Simulation summary

crystal, space group, method, shear modulus [GPa], Young's modulus (Y) [GPa], observed
Mg4TeS3, Pmn21, r2SCAN, 18, 49, -
iron orthosilicate, R-3, r²SCAN+U, 22, 63, "Fe2SiO4 (Pnma): Young's modulus = 141 GPa (296 K, from the bulk modulus and Poisson's ratio measured by Chung); Fe2SiO4 (fayalite (olivine), Pnma): shear modulus = 51.2 GPa (single crystal, Brillouin spectroscopy)"
Rb2Ba5F12, R-3m, r²SCAN+rVV10, 19, 51, -
CuPdSi2O6, Pmma, r²SCAN+U+rVV10, 31, 78, -
MgBeAl3BO8, Pmn21, r2SCAN, 138, 337, -
LuRu2P2, I4/mmm, r2SCAN, 109, 273, -
Ti4Al2Te, P4/nmm, r2SCAN, 53, 137, -
K8Na3GaAl4F24, Pm-3m, r2SCAN, 20, 53, -